Calculated properties

Task: estimate the DFT (PBE) result for tetragonal zirconium silicon sulfide in #129.
Answer: formation enthalpy -1.2 eV/atom

Q: What does rVV10 give for MgCu2-type CePt₂?
A: The formation enthalpy is -1.0 eV/atom.

Task: estimate the revPBE+D3 result for anatase (titanium dioxide).
Answer: formation enthalpy -2.9 eV/atom
When TiO2 (I41/amd) is measured, the formation enthalpy is -939.7 kJ/mol, or -3.246 eV/atom (anatase, 298 K).

Q: What does r2SCANh give for tetragonal Cd₁₂Ge₁₇B₈O₅₈ in #81?
A: The formation enthalpy is -1.9 eV/atom.

Q: What does optB86b-vdW give for tetragonal perovskite barium titanate?
A: The formation enthalpy is -3.4 eV/atom.
As measured, it has a formation enthalpy of -1660 kJ/mol (298 K, Barin's thermochemical tables).

Task: estimate the rev-vdW-DF2 result for brownmillerite dicalcium ferrite.
Answer: formation enthalpy -2.3 eV/atom
In experiments on it, the formation enthalpy is -511.3 kcal/mol, or -2.4636 eV/atom (298 K).

Q: What does r2SCANh give for monoclinic AuTeI in #14?
A: The formation enthalpy is -0.2 eV/atom.

Q: What does RPBE give for B1 barium telluride?
A: The formation enthalpy is -1.8 eV/atom.
As measured, it has a formation enthalpy of -64.4 kcal/mol (298 K).

Task: estimate the MACE-MPA-0 (a learned potential that was trained on PBE), at its own relaxed structure and not DFT's result for L12 TaRh₃.
Answer: formation enthalpy -0.6 eV/atom

Task: estimate the BLYP result for tetragonal uranium diarsenide in #129.
Answer: formation enthalpy -0.6 eV/atom
In the lab, it shows a formation enthalpy of -251 kJ/mol, or -0.8671 eV/atom (298 K).

Task: estimate the DFT-LDA result for PtHg2 in P4/mmm.
Answer: formation enthalpy -0.1 eV/atom
Experiment gives PtHg2 (P4/mmm) a formation enthalpy of -5.5 kcal/mol.

Q: What does rVV10 give for B19 TiPt?
A: The formation enthalpy is -0.9 eV/atom.

Task: estimate the HSE06, corrected for spin-orbit coupling result for cubic thallium vanadium sulfide in #217.
Answer: formation enthalpy -0.6 eV/atom

Task: estimate the SCAN result for beta-potassium hexafluoroaluminate.
Answer: formation enthalpy -3.5 eV/atom
In experiments on K3AlF6 (I41/a), the formation enthalpy is -3326.3 kJ/mol (298 K).

Q: What does DFT (PBE) give for tetragonal cesium superoxide in #139?
A: The formation enthalpy is -0.9 eV/atom.
As measured, it has a formation enthalpy of -286.2 kJ/mol (single crystal, 298 K).

Q: What does rVV10 give for rock-salt HfN in Fm-3m?
A: The formation enthalpy is -1.7 eV/atom.
In the lab, HfN (Fm-3m) shows a formation enthalpy of -369.4 kJ/mol, or -1.914 eV/atom (NaCl type).

Q: What does r2SCAN+D3 give for orthorhombic chromium hexacarbonyl in #62 (remark: D3 may have made this false)?
A: The formation enthalpy is -0.8 eV/atom.

Q: What does RPBE give for rock-salt TmAs in Fm-3m?
A: The formation enthalpy is -1.4 eV/atom.
Experimentally, TmAs (Fm-3m) has a formation enthalpy of -72.8 kcal/mol (NaCl structure).

Task: estimate the B3LYP result for chalcopyrite copper indium diselenide.
Answer: formation enthalpy -0.6 eV/atom
Experiment gives CuInSe2 (I-42d) a formation enthalpy of -200 kJ/mol, or -0.52 eV/atom.

Task: estimate the DFT (r2SCAN) result for Ba3V2O8 in R-3m.
Answer: formation enthalpy -3.2 eV/atom

Task: estimate the PBE+D3 result for rhombohedral cobalt titanate in #148 (remark: D3 may have made this false).
Answer: formation enthalpy -2.1 eV/atom
When it is measured, the formation enthalpy is -1208 kJ/mol (298 K, Kubaschewski's thermochemical tables).

Q: What does RPBE give for cubic TiNiSb in #216?
A: The formation enthalpy is -0.5 eV/atom.

Q: What does revTPSS give for orthorhombic tetraindium triselenide in #58?
A: The formation enthalpy is -0.4 eV/atom.

Q: What does AM05 give for trigonal strontium digermanide in #164?
A: The formation enthalpy is -0.5 eV/atom.

Task: estimate the PBE+D3 result for tetragonal strontium molybdate.
Answer: formation enthalpy -2.6 eV/atom
Experiment gives it a formation enthalpy of -371.3 kcal/mol (298 K).

Q: What does DFT (PBEsol) give for L12 FeNi₃ in #221?
A: The formation enthalpy is -0.1 eV/atom.

Task: estimate the DFT (PBE) result for orthorhombic Ag₂PdO₂ in #71.
Answer: formation enthalpy -0.2 eV/atom

Task: estimate the rev-vdW-DF2 result for monoclinic Mn₂Al₃Si₃O₁₁(OH)₃ in #11.
Answer: formation enthalpy -2.4 eV/atom

Task: estimate the revTPSS result for B2 thallium chloride.
Answer: formation enthalpy -1.0 eV/atom
In experiments on TlCl (Pm-3m), the formation enthalpy is -48.6 kcal/mol (298 K).

Q: What does BLYP give for sodium sulfate-V?
A: The formation enthalpy is -1.8 eV/atom.
As measured, it has a formation enthalpy of -1384.5 kJ/mol (298 K).

Task: estimate the vdW-DF2 result for gupeiite (triiron silicide).
Answer: formation enthalpy -0.1 eV/atom
Experimentally, it has a formation enthalpy of -94.1 kJ/mol, or -0.244 eV/atom (298 K).

Task: estimate the rev-vdW-DF2 result for monoclinic rubidium tetrachloroaurate in #15.
Answer: formation enthalpy -1.1 eV/atom
As measured, it has a formation enthalpy of -614 kJ/mol (isoperibol solution calorimetry).